First-principles data

With LAK, we obtain for antifluorite sodium selenide an average volume per atom of 25.3 Å³/atom. Experimentally, it has a volume of 26.31 Å³/atom (diffraction).
With LDA, we obtain for Cd1 Hg1 Te2 [P-4m2, No. 115] an average volume per atom of 32.9 Å³/atom.
Calculations on Au1 S2 Sb1 [P4mm, No. 99] with PBE+D3(BJ) yield an average volume per atom of 21.5 Å³/atom.
Calculations on AuCu3-type lanthanum tristannide with PBEsol yield an average volume per atom of 26.5 Å³/atom. In experiments on it, the volume is 27.17 Å³/atom (diffraction).
Calculations on Pb4 Se3 Te1 [C2/m, No. 12] with PBEsol yield an average volume per atom of 29.5 Å³/atom.
Calculations on δ-titanium mononitride with CHGNet 0.3.0 (machine-learned potential) yield an average volume per atom of 9.6 Å³/atom. Experiment gives it a volume of 9.49 Å³/atom (diffraction).
Calculations on Al3 As4 Ga1 [Cm, No. 8] with SevenNet-l3i5 (machine-learned potential) yield an average volume per atom of 23.6 Å³/atom.
Calculations on In1 N3 Sc2 [P4/mmm, No. 123] with r²SCAN+rVV10 yield an average volume per atom of 11.7 Å³/atom.
With PET-OMAD-S (machine-learned potential), we obtain for Al1 As2 In4 P3 [P1, No. 1] an average volume per atom of 25.4 Å³/atom.
Calculations on Hf1 O8 Sn2 Zr1 [P222, No. 16] with vdW-DF yield an average volume per atom of 12.1 Å³/atom.
With PBEsol, we obtain for karrooite (magnesium dititanate) an average volume per atom of 11.3 Å³/atom. As measured, MgTi2O5 (Cmcm) has a volume of 11.37 Å³/atom (diffraction).
With PET-MAD-S 1.6 (machine-learned potential), we obtain for Ca2NCl [R-3m] an average volume per atom of 19.0 Å³/atom.
Calculations on Ba6 K1 Rb1 [P-6m2, No. 187] with PBEsol yield an average volume per atom of 62.9 Å³/atom.
With r2SCAN, we obtain for NbWTi2O8 [Cm] an average volume per atom of 12.4 Å³/atom.
With PBE, we obtain for Au8 K1 Na3 [P3m1, No. 156] an average volume per atom of 21.7 Å³/atom.
With LDA, we obtain for Ag1 Cu2 Sn1 [P-6m2, No. 187] an average volume per atom of 16.9 Å³/atom.
Calculations on Mo3 Ta1 W2 [Cmm2, No. 35] with MACE-MPA-0 (machine-learned potential) yield an average volume per atom of 16.2 Å³/atom.
With LDA, we obtain for white tin (tin) an average volume per atom of 26.0 Å³/atom. As measured, it has a volume of 27.06 Å³/atom (298 K, diffraction).
With PBEsol, we obtain for Sr2TiSnO6 [I4/m] an average volume per atom of 12.5 Å³/atom.
Calculations on GaAl4P5 [I-4] with PET-OMat-S (machine-learned potential) yield an average volume per atom of 20.9 Å³/atom.
With PBEsol, we obtain for Li4 O6 Ti1 Zr1 [C2, No. 5] an average volume per atom of 9.2 Å³/atom.
With PET-OMat-S (machine-learned potential), we obtain for B3 N1 P2 [Imm2, No. 44] an average volume per atom of 9.7 Å³/atom.
Calculations on Al5 Li1 O8 [Pmna, No. 53] with rigid-ion Morse (force field) yield an average volume per atom of 8.6 Å³/atom.
Calculations on Mo1 Si2 Ti1 [Pmn21, No. 31] with r2SCAN yield an average volume per atom of 14.4 Å³/atom.